Calculated properties

| Crystal | Space group | Case | measured | Method | Result |
|---|---|---|---|---|---|
| Ga₂AlP₂N | Imm2, orthorhombic | - | - | DD-RSH-CAM | computed band-gap energy 1.3 eV |
| NaBaBO3 | C2/m | - | - | HSE06 | computed band-gap energy 5.5 eV |
| CsTaO3 | Pm-3m | - | - | HSE06+BSE | n_BSE(589 nm) 2.619 |
| NaCl-type scandium monosulfide | - | - | volume 17.23 Å³/atom (diffraction) | PET-OMAD-S (machine-learned potential) | average volume per atom 17 Å^3/atom |
| HfZr₃Ga₄ | Cm, monoclinic | - | - | optB88-vdW | mean density of states in a window of roughly ±0.2 eV centred on EF 0.604 states/eV per atom |
| BaTaBiO₆ | P312, trigonal | - | - | r²SCAN+D3(BJ)-ATM | formation enthalpy -2.4 eV atom⁻¹ |
| FeCu₂Ga₄ | I4/mmm, tetragonal | - | - | PBEsol | lowest zone-center optical phonon frequency (negative if imaginary) 73.09 cm-1 |
| InGa₂AlP₄ | P-42m, tetragonal | +1% (001) biaxial strain | - | r2SCAN | ΔE vs. the undeformed cell 1.700 meV/atom; average in-plane stress (tensile positive) 1.290 GPa |
| ScAg₅ | P4/mmm, tetragonal | - | - | MACE-MPA-0 (machine-learned potential) | average volume per atom 19 Å^3/atom |
| Nb₂MoO₈ | P1, triclinic | +0.8% (001) biaxial strain | - | r2SCAN | distance from oxygen to the furthest atom in its first coordination sphere 2.165 Å; lattice strain perpendicular to the (001) planes -0.561 % |
| YAgSe₂ | P2/m, monoclinic | - | - | HSE06 | computed band-gap energy 2.4 eV |
| SrAl₄S₇ | C2/c, monoclinic | - | - | SevenNet-l3i5 (machine-learned potential) | highest Γ-point phonon frequency of the simulation cell 487.7 cm-1 |